First-principles data

Crystal  Symmetry  Case  experimental value  Method  Result
Mg2Ni3Al2  I4/mmm  -  -  r²SCAN  magnetic moment 0.00 μB/atom
tetragonal Sr<sub>2</sub>CuSF<sub>3</sub>  P4/nmm, No. 129  -  -  r²SCAN  magnetic moment 0.00 μB/atom
orthorhombic ordered Hg<sub>0.25</sub>Zn<sub>0.75</sub>Te  Pmc2<sub>1</sub>, No. 26  -  -  r2SCAN+rVV10  bulk modulus B<sub>0</sub> 49 GPa
MnFe5Si4  R-3m  -  -  r²SCAN  bulk modulus B<sub>0</sub> 245 GPa
monoclinic tantalum niobium carbide (TaNb<sub>5</sub>C<sub>6</sub>)  C2/m, No. 12  isolated O solute atom  -  r²SCAN  enthalpy of solution of O substituting for C -3.11 eV; enthalpy of solution of O substituting for C at the solubility limit 0.63 eV; ΔV per O-for-C substitution 1.2 Å^3
hexagonal palladium silicide  -  -  volume = 13.94 Å³/atom (diffraction)  r²SCAN  volume 14.1 Å³/atom
trigonal Ba<sub>24</sub>Ir(BO<sub>3</sub>)<sub>8</sub>P<sub>7</sub>  P-3m1, No. 164  (10-11) face  -  r²SCAN  surface energy σ 0.67 J/m^2
orthorhombic thorium tantalum nitride (ThTaN<sub>3</sub>)  Pnma, No. 62  -  -  r²SCAN  E<sub>f</sub> -1.71 eV per atom
tetragonal ordered Zn<sub>2</sub>Ge<sub>0.75</sub>Si<sub>0.25</sub>O<sub>4</sub>  P-4m2, No. 115  -  -  evGW0  calculated VBM–CBM gap 4.65 eV
rhombohedral lead platinum iridium oxide (Pb<sub>4</sub>PtIr<sub>3</sub>O<sub>14</sub>)  R-3m, No. 166  -  -  r²SCAN  bulk modulus B<sub>0</sub> 174 GPa
monoclinic aluminum ruthenium oxide (Al<sub>3</sub>RuO<sub>6</sub>)  C2, No. 5  -  -  r²SCAN  shear modulus 149 GPa; elastic modulus (E) 374 GPa
tetragonal titanium cobalt gallium silicide (TiCoGa<sub>4</sub>Si)  P4/mmm, No. 123  -  -  r²SCAN  shear modulus 46 GPa; elastic modulus (E) 123 GPa
tetragonal intermetallic TaMnNi<sub>2</sub>Pt<sub>4</sub>  I4/mmm, No. 139  -  -  r²SCAN  magnetic moment 0.00 μB/atom
Zn3IO5F3  Cmmm  -  -  r2SCAN+rVV10  density ρ 5.71 g/cm3; signed distance to the hull of all other phases (positive above) 12 meV/atom; cohesive energy per atom 3.47 eV per atom
tetragonal scandium rhenium germanide (ScRe<sub>4</sub>Ge<sub>2</sub>)  P4<sub>2</sub>/mnm, No. 136  -  -  r²SCAN  density ρ 13.83 g/cm3; cohesive energy per atom 6.12 eV per atom; total DOS at the Fermi energy 0.461 per eV per atom
orthorhombic potassium copper vanadium sulfide (K<sub>2</sub>CuVS<sub>4</sub>)  Fddd, No. 70  -  -  r²SCAN  density ρ 2.68 g/cm3; signed distance to the hull of all other phases (positive above) 17 meV/atom; cohesive energy per atom 3.94 eV per atom
monoclinic Pb<sub>2</sub>ZnSF<sub>4</sub>  Pm, No. 6  -  -  HSE  calculated direct band gap 3.86 eV; calculated energy gap including spin-orbit interaction 3.15 eV
monoclinic Ag<sub>4</sub>W<sub>9</sub>S<sub>18</sub>I<sub>4</sub>  C2, No. 5  -  -  r2SCAN+rVV10  shear modulus 21 GPa; elastic modulus (E) 54 GPa
Al9Si8Te8  R-3m  -  -  r²SCAN  density ρ 3.59 g/cm3; cohesive energy per atom 3.71 eV per atom; total DOS at the Fermi energy 0.196 per eV per atom
trigonal beryllium titanium nitride (BeTiN<sub>2</sub>)  P3m1, No. 156  -  -  r²SCAN  magnetic moment 0.00 μB/atom
IrSiS  P21/c  (11-1) surface  -  r2SCAN+rVV10  surface energy σ 1.70 J/m^2
orthorhombic calcium tin arsenide (Ca<sub>5</sub>Sn<sub>2</sub>As<sub>6</sub>)  Pbam, No. 55  -  -  r²SCAN  calculated VBM–CBM gap 0.26 eV
triclinic Sb<sub>3</sub>AsO<sub>6</sub>  P-1, No. 2  (010) face, against: water  -  r2SCAN+rVV10  semilocal ionization energy 5.91 eV; electron affinity at the semilocal level 3.33 eV
cubic calcium palladium nitride (CaPd<sub>3</sub>N)  Pm-3m, No. 221  -  -  r²SCAN  volume 15.4 Å³/atom
triclinic strontium bismuth telluride (Sr<sub>9</sub>Bi<sub>2</sub>Te<sub>6</sub>)  P-1, No. 2  -  -  r2SCAN+rVV10  magnetic moment 0.00 μB/atom
anatase-type SnO2  I41/amd  -  -  HSE  magnetic moment 0.00 μB/atom
trigonal KNaLa<sub>4</sub>Ge<sub>2</sub>Te<sub>3</sub>  P3m1, No. 156  -  -  GGA-PBEsol  density ρ 5.28 g/cm3; signed distance to the hull of all other phases (positive above) 111 meV/atom; total DOS at the Fermi energy 0.13 per eV per atom
hexagonal calcium cyanamide  P6<sub>3</sub>/mmc, No. 194  -  -  HSE  calculated direct band gap 4.84 eV
alpha-tin monoxide  P4/nmm, No. 129  -  bulk modulus = 35 GPa  r²SCAN  bulk modulus B<sub>0</sub> 37 GPa
TlInS2  C2/c  -  -  r2SCAN+rVV10  density ρ 5.90 g/cm3; signed distance to the hull of all other phases (positive above) 35 meV/atom; cohesive energy per atom 3.47 eV per atom
cubic copper(II) selenide  F-43m, No. 216  -  CuSe (P63/mmc): formation enthalpy = -39.6 kJ/mol (at 298 K, by calorimetry)  r²SCAN  E<sub>f</sub> -0.19 eV per atom
monoclinic bismuth cadmium oxide (Bi<sub>2</sub>CdO<sub>4</sub>)  C2/m, No. 12  -  Bi2CdO4 (I41/amd): volume = 17.49 Å³/atom (293 K, diffraction)  r2SCAN+rVV10  volume 16.9 Å³/atom